Within HSE06 hybrid DFT, Mg3Nb2O8 [Cmce] is found to have a calculated minimum direct band gap of 6.18 eV.
Bi6WO12 [R-3] was studied in HSE06 hybrid DFT, where its calculated minimum direct band gap equals 3.61 eV and its calculated E_gap with SO coupling equals 2.76 eV.
Within r2SCAN meta-GGA, Li4TeO5 [P-1] is found to have a calculated minimum direct band gap of 3.92 eV.
CuFeO3 [R-3] was studied in r2SCAN+U, where its calculated minimum direct band gap equals 0.79 eV.
Within HSE06 hybrid DFT, LiCuGa2Te4 [I-4] is found to have a calculated minimum direct band gap of 1.83 eV.
strontium orthogermanate (Sr2GeO4) [Pna21] was studied in HSE06 hybrid DFT, where its calculated minimum direct band gap equals 5.44 eV, its crystal density equals 4.93 g/cc and its energy above the convex hull of competing phases equals -44 meV per atom.
Within HSE06 hybrid DFT, Cu2ZnGeTe2S2 [C2] is found to have a calculated minimum direct band gap of 1.10 eV, a crystal density of 5.31 g/cc and an energy above the convex hull of competing phases of 46 meV per atom.
K2NiF4-type CaNdAlO4 [I4mm] was studied in HSE06 hybrid DFT (remark: 4f levels left out), where its calculated minimum direct band gap equals 5.16 eV.
Within HSE06 hybrid DFT, SrGa4O7 [C2/c] is found to have a calculated minimum direct band gap of 4.35 eV, a calculated E_gap with SO coupling of 4.35 eV, a crystal density of 4.63 g/cc and an energy above the convex hull of competing phases of -17 meV per atom.
Bi2OS2 [P4/nmm] was studied in HSE06+D3, where its calculated minimum direct band gap equals 1.21 eV, its crystal density equals 7.94 g/cc and its energy above the convex hull of competing phases equals 2 meV per atom. In experiments on it, the band gap is 0.99 eV (tetragonal layered, CeOBiS2 type, powder, diffuse reflectance).
Within r2SCANh, dysprosium oxide fluoride (DyOF) [R-3m] (remark: 4f levels left out) is found to have a calculated minimum direct band gap of 6.41 eV and a calculated E_gap with SO coupling of 6.38 eV.
Within HSE06 hybrid DFT, dipotassium hexafluoromanganate (K2MnF6) [Fm-3m] is found to have a calculated minimum direct band gap of 5.80 eV.
LuZnGaO4 [R3m] was studied in HSE06 hybrid DFT, where its calculated minimum direct band gap equals 4.10 eV.
La2ZnO4 [Cmce] was studied in HSE06 hybrid DFT, where its calculated minimum direct band gap equals 3.28 eV.
Ca3Al2O6 [R3] was studied in HSE06 hybrid DFT, where its calculated minimum direct band gap equals 5.22 eV, its crystal density equals 2.95 g/cc and its energy above the convex hull of competing phases equals 54 meV per atom. When Ca3Al2O6 (Pa-3) is measured, the density is 3.04 g/cm³ (293 K).
NdScTe3 [Cmcm] was studied in HSE06 hybrid DFT (remark: 4f levels left out), where its calculated minimum direct band gap equals 0.83 eV.
Ba2Cd(BO3)2 [C2/m] was studied in HSE06 hybrid DFT, where its calculated minimum direct band gap equals 4.98 eV.
InAl2N3 [P63mc] was studied in HSE06 hybrid DFT, where its calculated minimum direct band gap equals 2.47 eV and its calculated E_gap with SO coupling equals 2.46 eV.
Within HSE06 hybrid DFT, indium(II) sulfide (InS) [P3m1] is found to have a calculated minimum direct band gap of 2.12 eV and a calculated E_gap with SO coupling of 0.97 eV. Experiment gives InS (Pnnm) a smallest direct gap of 2.44 eV (single crystal, 300 K, optical measurements). Experiment gives InS (orthorhombic, Pnnm) a band gap of 2.07 eV (4.2 K).
Within HSE06 hybrid DFT, Bi2SnS4 [R-3m] is found to have a calculated minimum direct band gap of 1.04 eV.
Cu2CdSnTe2S2 [C2] was studied in HSE06 hybrid DFT, where its calculated minimum direct band gap equals 0.91 eV.
Within HSE06 hybrid DFT, In5SnSb3Te [P1] is found to have a calculated minimum direct band gap of 0.30 eV.
Within HSE06 hybrid DFT, LiCdAlTe3 [Cm] is found to have a calculated minimum direct band gap of 2.17 eV, a calculated E_gap with SO coupling of 1.98 eV, a crystal density of 4.63 g/cc and an energy above the convex hull of competing phases of 20 meV per atom.
Within HSE06 hybrid DFT, SrH2Cl4 [Fdd2] is found to have a calculated minimum direct band gap of 7.00 eV and a calculated E_gap with SO coupling of 6.99 eV.